Computed values

Q: What does PBE+D3 give for MgBaB8 (Pmn21) (remark: doubtful: it includes the strain energy of another functional's geometry)?
A: The E_f is -0.07 eV atom⁻¹.

Task: estimate the vdW-DF2 result for CuSrP (P63/mmc).
Answer: E_f -0.94 eV atom⁻¹

Q: What does PBE give for NbTiCSi (R3m) (remark: doubtful: it includes the strain energy of another functional's geometry)?
A: The E_f is -0.60 eV atom⁻¹.

Q: What does LDA give for TaInSe2 (P-6m2) (remark: doubtful: it includes the strain energy of another functional's geometry)?
A: The E_f is -0.67 eV atom⁻¹.

Task: estimate the PET-OMat-S (machine-learned potential) result for TiNi2Ag (Fm-3m).
Answer: E_f -0.13 eV atom⁻¹

Task: estimate the revPBE result for EuGe2-type calcium disilicide.
Answer: E_f -0.34 eV atom⁻¹
In the lab, CaSi2 (6-layer polytype, R-3m) shows a formation enthalpy of -113.4 kJ/mol (powder, 298 K, Knudsen effusion mass spectrometry and microbalance).

Q: What does PET-MAD-S 1.6 (machine-learned potential) give for InScN2 (R-3m)?
A: The E_f is -1.08 eV atom⁻¹.

Task: estimate the r²SCAN result for La2YAlO6 (R-3) (remark: doubtful: it includes the strain energy of another functional's geometry).
Answer: E_f -3.67 eV atom⁻¹

Task: estimate the MACE-MPA-0 (machine-learned potential) result for Nb5Ta5Si6 (I-4).
Answer: E_f -0.67 eV atom⁻¹

Task: estimate the r²SCAN result for ZrHf4N5 (R-3m) (remark: doubtful: it includes the strain energy of another functional's geometry).
Answer: E_f -1.99 eV atom⁻¹

Q: What does PBEsol give for ZnCdSeTe (P3m1)?
A: The E_f is -0.42 eV atom⁻¹.

Q: What does SevenNet-0 (machine-learned potential) give for Cd2Be2ZnTe5 (R3m)?
A: The E_f is -0.39 eV atom⁻¹.